SnP7 (space group P-3)
functional: r²SCAN
formation energy: 0.03 eV/atom

orthorhombic KMg2InCl6 (space group No. 31)
functional: r²SCAN
volume: 24.3 Å³/atom

trigonal Bi2Ge2Te3Se2 (space group No. 164)
functional: r2SCAN+D4
density: 7.02 g/cm³
energy above competing phases: 56 meV/atom

orthorhombic Sr2CeO4 (space group No. 55)
functional: the RPA on formation and cohesion (on PBEsol's orbitals)
formation energy by the RPA: -3.28 eV per atom

tetragonal ordered MnTe0.75Se0.25 (space group No. 121)
functional: r²SCAN
magnetic moment: 0.00 μB/atom

UAu2Si2 (space group I4/mmm)
functional: r²SCAN
volume: 18.8 Å³/atom

cubic Rb2LiYH6 (space group No. 225)
functional: GGA-PBE
magnetic moment: 0.00 μB/atom

anti-Ruddlesden–Popper Ca4As2O (space group I4/mmm), gap: HSE06, wavelength: 589, thickness: 500
functional: r2SCAN with independent particles and HSE06's gap, at 589 nm
refractive index at 589 nm, if that lies below the direct gap: 2.97
birefringence at 589 nm, if that lies below the direct gap: 0.259

tetragonal InF (space group No. 129)
functional: r2SCAN+rVV10
computed band gap: 0.00 eV

tetragonal KMgSb (space group No. 129)
functional: HSEsol
computed least direct gap: 1.89 eV
density: 3.29 g/cm³
energy above competing phases: -123 meV/atom

LuUF8 (space group P-42m)
functional: r2SCAN+U
remark: the magnetic order is undecided
largest atomic moment: 0.86 μB
magnetisation: 0.09 T
lead of parallel spins over the best other order: -0.1 meV per magnetic atom

orthorhombic NaB3O5 (space group No. 56), non-spin-polarized
functional: r2SCAN+rVV10
volume: 9.5 Å³/atom
experiment: NaB3O5 (P21/c): volume 11.12 Å³/atom (diffraction)